Computed values

crystal & symmetry & system & measured & functional & remark & result \\
\hline
Ti3TaCN3 & P4/mmm & - & - & GFN1-xTB (tight binding) & - & arithmetic mean of the Voigt and Reuss shear moduli 147.1 GPa; E$_{VRH}$ 371.5 GPa; elastic stiffness constant C$_{11}$ 498.3 GPa; elastic stiffness constant C$_{12}$ 149.4 GPa; elastic stiffness constant C$_{13}$ 132.5 GPa; elastic stiffness constant C$_{33}$ 524.8 GPa \\
K2MgCdP2 & P-4m2 & on the lattice of K2MgCdAs2 & - & r2SCAN meta-GGA & - & average distance from each atom to its closest neighbor 2.958 Å; average distance from the P site to its 4 nearest neighbors 2.708 Å \\
Ba3MgO & Pm-3m & -2% biaxial strain in the (001) plane & - & DFT (PBEsol) & without LO-TO splitting & maximum zone-center phonon frequency (no LO-TO splitting) 147 cm⁻¹ \\
CaCo2GeP & I4mm & on the lattice of SrCo2GeP & - & WC & - & density of states within about 0.2 eV of the Fermi energy 0.532 states/eV per atom \\
AgAlTe2 & I-42d & - & volume 29.31 Å³/atom (diffraction) & SCAN & - & V/N 30 Å³ per atom \\
YW$_{2}$B$_{6}$ & P6/mmm, No. 191 & - & - & OFR2 & - & density of states within about 0.2 eV of the Fermi energy 0.436 states/eV per atom \\
InAlN$_{2}$ & P-4m2, No. 115 & at 6 GPa & Al0.5In0.5N (alloy, wurtzite, P63mc): optical gap 2.56 eV (film, sputtered on sapphire, degenerate n-type 10^20-10^21 cm-3, Burstein-Moss shifted) & HSE06@PBE & - & calculated smallest valence-to-conduction band gap at the same k-point 2.432 eV \\
In3SbP3As & Amm2 & - & - & HSE06 hybrid DFT & - & incompressibility 49 GPa \\
montroydite (mercury(II) oxide) & - & - & - & PET-OMAD-S+D3(BJ) (machine-learned potential) & - & min. optical phonon freq. at Γ (imag. as negative) 39.79 cm⁻¹ \\
BaMgGa & P4/nmm, No. 129 & constrained to the BaMgSi lattice & - & HISS & - & density of states within about 0.2 eV of the Fermi energy 0.649 states/eV per atom \\
BeMg$_{4}$S$_{4}$Te & R3m, No. 160 & - & - & DFT (PBEsol) & without LO-TO splitting & maximum zone-center phonon frequency (no LO-TO splitting) 594 cm⁻¹ \\
YAu$_{2}$Ge$_{2}$ & I4/mmm, No. 139 & - & - & HSEsol & - & calculated bandgap 0.0 eV \\
SnSi$_{11}$ & P-4m2, No. 115 & - & - & TASK & - & effective mass of electrons 0.28 m_0 \\
Al$_{3}$InP$_{2}$AsSb & P1, No. 1 & - & - & r2SCAN meta-GGA & - & hole effective mass (harmonic mean over directions) 0.262 m_0; Γ-point frequency of the computational cell's topmost phonon branch 423.5 cm⁻¹; enthalpy of mixing ΔH$_{mix}$ from the I-4 end members In$_{4}$P$_{2}$AsSb and Al$_{4}$P$_{2}$AsSb 3.287 meV atom⁻¹ \\
BaPdSi$_{3}$ & I4mm, No. 107 & - & - & HSE06 hybrid DFT & - & heat of formation -0.5 eV atom⁻¹ \\
CaPdH2 & R-3m & - & - & BEEF-vdW & without LO-TO splitting & maximum zone-center phonon frequency (no LO-TO splitting) 1750 cm⁻¹ \\